Simulation summary

Sc3Hf2AlRh6 (Immm), -3.6% biaxial strain in the (010) plane, other dimensions held by MACE-MPA-0 (machine-learned potential) (remark: without LO-TO splitting) => highest Γ-point phonon frequency 320 1/cm
RuSi (Pnma), on the lattice of NiSi by MACE-MPA-0 (machine-learned potential) (remark: without LO-TO splitting) => highest Γ-point phonon frequency 470 1/cm
intermetallic BaCdCu2Zn (I-4m2, #119), using the BaCdAu2Zn cell parameters by HSE06 (remark: without LO-TO splitting) => highest Γ-point phonon frequency 119 1/cm
Ba2AgP (barium silver phosphide) (R-3m, #166) by PBEsol (remark: without LO-TO splitting) => highest Γ-point phonon frequency 198 1/cm
Sr2MnSnO6 (strontium manganese tin oxide) (I4/m, #87), +2.4% (001) biaxial strain, out-of-plane dimension fixed by PET-OMat-S (machine-learned potential) (remark: without LO-TO splitting) => highest Γ-point phonon frequency 643 1/cm
Al1 H1 Na1 P1 (P63mc, #186), external pressure of 2.5 GPa by PBEsol (remark: without LO-TO splitting) => highest Γ-point phonon frequency 1649 1/cm
intermetallic CrIr3 (Pm-3m, #221), +1% uniaxial strain parallel to [111] by r2SCAN (remark: without LO-TO splitting) => highest Γ-point phonon frequency 198 1/cm
intermetallic TaRhNiAu (I-4m2, #119) by optB88-vdW (remark: without LO-TO splitting) => highest Γ-point phonon frequency 201 1/cm
beta-HfMo2O8 (C2/c), +3% uniaxial strain along [100] by PET-OMat-S (machine-learned potential) (remark: without LO-TO splitting) => highest Γ-point phonon frequency 942 1/cm
FrK3Br4 (francium potassium bromide) (Cmmm, #65), using the FrK3Cl4 cell parameters by HISS+SOC (remark: without LO-TO splitting) => highest Γ-point phonon frequency 166 1/cm
intermetallic Ti2CuAl (P4/mmm, #123) by PET-OMat-S (machine-learned potential) (remark: without LO-TO splitting) => highest Γ-point phonon frequency 353 1/cm
As1 Ga3 P1 Sb1 (P3m1, #156) by PET-MAD-S 1.6 (machine-learned potential) (remark: without LO-TO splitting) => highest Γ-point phonon frequency 343 1/cm
YRuCu (Imma), -2% biaxial strain in the (001) plane by r2SCAN (remark: without LO-TO splitting) => highest Γ-point phonon frequency 266 1/cm
ZnCd3Te4 (R3m) by SevenNet-0 (machine-learned potential) (remark: without LO-TO splitting) => highest Γ-point phonon frequency 157 1/cm
CsLiI2 (cesium lithium iodide) (P4/nmm, #129) by GAM (remark: without LO-TO splitting) => highest Γ-point phonon frequency 322 1/cm
Al2 Ba2 Ge1 Si1 Zn4 (Amm2, #38), uniaxially strained by -2.25% along [001], zero transverse strain by PBEsol (remark: without LO-TO splitting) => highest Γ-point phonon frequency 359 1/cm
AuYTe2 (R3m), on the lattice of AgYTe2 by HSE06+D3(BJ) (remark: without LO-TO splitting) => highest Γ-point phonon frequency 225 1/cm
Ga5 In1 P5 Sb1 (P3m1, #156), +2.4% (0001) biaxial strain, out-of-plane dimension fixed by GFN1-xTB (tight binding) (remark: without LO-TO splitting) => highest Γ-point phonon frequency 346 1/cm
NiSi (nickel silicide) (Pmmn, #59), +3% shear, axes [010] and [100] by PET-MAD-S 1.6 (machine-learned potential) (remark: without LO-TO splitting) => highest Γ-point phonon frequency 427 1/cm; vs experiment: NiSi (Pnma): highest zone-centre phonon 398 cm⁻¹ (film, Raman scattering at room temperature)
CaY2InS (calcium yttrium indium sulfide) (P4/mmm, #123), using the CaLa2InS cell parameters by PBEsol (remark: without LO-TO splitting) => highest Γ-point phonon frequency 407 1/cm
BaLa2Cd (P4mm) by PBEsol (remark: without LO-TO splitting) => highest Γ-point phonon frequency 106 1/cm
Ag2 Ge1 Hg1 S3 Te1 (Cm, #8), +3% (001) biaxial strain, out-of-plane dimension fixed by optPBE-vdW (remark: without LO-TO splitting) => highest Γ-point phonon frequency 307 1/cm
HfVCN (P-6m2) by PBEsol (remark: without LO-TO splitting) => highest Γ-point phonon frequency 720 1/cm
Ni3In2Ag (P6/mmm) by PBEsol (remark: without LO-TO splitting) => highest Γ-point phonon frequency 250 1/cm
Ge1 Si3 (P-4m2, #115), external pressure of 0.5 GPa by PBEsol (remark: without LO-TO splitting) => highest Γ-point phonon frequency 490 1/cm; vs experiment: Si0.75Ge0.25 (diamond-type random alloy, Fd-3m): highest zone-centre phonon 502 cm⁻¹ (film, 300 K, Raman scattering)
As3 Ga1 In3 Sb1 (Amm2, #38) by optPBE-vdW (remark: without LO-TO splitting) => highest Γ-point phonon frequency 215 1/cm
Al1 As1 Ga5 P5 (P3m1, #156) by r2SCAN (remark: without LO-TO splitting) => highest Γ-point phonon frequency 450 1/cm
B1 N3 Zn3 (P4/mmm, #123) by HSE06 (remark: without LO-TO splitting) => highest Γ-point phonon frequency 1778 1/cm
Ge2 Mo3 Si1 Ti3 (P-62m, #189) by r2SCAN (remark: without LO-TO splitting) => highest Γ-point phonon frequency 450 1/cm
MnIrCoGe (F-43m), at 6 GPa by r2SCAN (remark: without LO-TO splitting) => highest Γ-point phonon frequency 269 1/cm
Bi1 P4 Sb3 Te4 (P1, #1) by rVV10 (remark: without LO-TO splitting) => highest Γ-point phonon frequency 378 1/cm
CsCl-type MnRh, (110) plane strained biaxially by +0.8% by HSEsol (remark: without LO-TO splitting) => highest Γ-point phonon frequency 236 1/cm